| Compound | Space group | Case | lab value | Functional | Remark | E_vac − E_VBM [eV] |
|---|---|---|---|---|---|---|
| monoclinic W2MoS3Se3 | #8 | 2D slab, 1L | - | PBE+D3(BJ) | doubtful | 5.5 |
| tetragonal Ga3AsSb2(100) surface | #119 | d_slab = 8.5 Å | - | DFT (LDA) | - | 4.8 |
| LaYO3 (lanthanum yttriate) | - | thin (010)-oriented layer, thickness: approx. 8 Å, indexing: ordered cell, substitution: Lu for outermost La | - | HSE06@PBE | - | 5.8 |
| wurtzite zinc monoxide(10-10) surface | #186 | d_slab = 5.7 Å | ionisation energy 7.82 eV ((10-10) face) | DFT (PBE) | - | 5.9 |
| γ-YPS(010) surface | - | d_slab = 16.2 Å | - | revTPSS | - | 6.4 |
| InTe (indium(II) telluride) | - | 2D slab | - | HSE03 | - | 5.4 |
| trigonal Ga2AlNP2(11-20) surface | #156 | d_slab = 3.6 Å | - | PBE+D3(BJ) | - | 5.8 |
| hexagonal SrCuP(11-20) surface | #194 | d_slab = 6.2 Å | - | DFT (PBE) | - | 3.7 |
| tetragonal Cd2ZnS2Se(100) surface | #119 | d_slab = 8.1 Å | - | vdW-DF-cx | - | 5.8 |
| monoclinic SiGe2N4(010) surface | #11 | d_slab = 4.5 Å | - | WC | - | 5.9 |
| orthorhombic GaCl2 (digallium tetrachloride) | #52 | (001) face, d_slab = 9.5 Å | - | HSE06@PBE | - | 7.6 |
| orthorhombic Y2HfO5(001) surface | #63 | d_slab = 10.9 Å | - | DFT (PBEsol) | - | 4.4 |
| AlN (aluminium nitride) | - | 2D slab | - | HSE06+D3(BJ) | - | 6.1 |
| cubic HgTe (mercury(II) telluride) | #216 | (110) face, d_slab = 11.5 Å | HgTe (F-43m): ionisation energy 5.5 eV (photoelectric threshold) | DFT (r2SCAN) | - | 5.1 |
| scandium orthoaluminate perovskite(001) surface | #62 | d_slab = 7.4 Å | - | DFT (PBE) | - | 6.6 |
| monoclinic InAl3As4(010) surface | #8 | d_slab = 4.1 Å | - | DFT (PBEsol) | - | 5.7 |
| rhombohedral InBP2(11-20) surface | #160 | d_slab = 5.4 Å | - | DFT (PBE) | - | 4.2 |
| rhombohedral ScCl3 (scandium trichloride) | #148 | 2D slab, 1L | - | DFT (LDA) | - | 8.2 |
| MgGeBr6 | R3 | sheet, 1 layer | - | PBE+D3(BJ) | - | 7.1 |
| Pb4SeS3 | - | 2D slab | - | DFT (PBE) | doubtful | 4.5 |
| trigonal BaAlSiH(11-20) surface | #156 | d_slab = 10.8 Å | - | DFT (PBE) | - | 3.7 |
| monoclinic W3MoS8 | #8 | 2D slab, 1L | - | PBE+D3(BJ) | - | 5.7 |
| chalcopyrite cadmium germanium diarsenide(110) surface | - | d_slab = 8.4 Å | - | DFT (PBE) | - | 5.0 |
| rock-salt NaCl(001) surface | #225 | d_slab = 11.2 Å | NaCl (Fm-3m): ionisation energy 8.54 eV (photoelectric threshold) | DFT (PBEsol) | - | 6.7 |